Computed values

compound & symmetry & case & functional & m_e* [m0] & lab value \\
\hline
strontium titanate (SrTiO3) & Pm-3m & in the SrSnO3 lattice & AM05 & 0.61 & SrTiO3 (Pm-3m): electron mass 1.8 mₑ (roughly, a density-of-states mass, at light doping, below 9 K, from the electronic specific heat, on Nb-doped single crystals) \\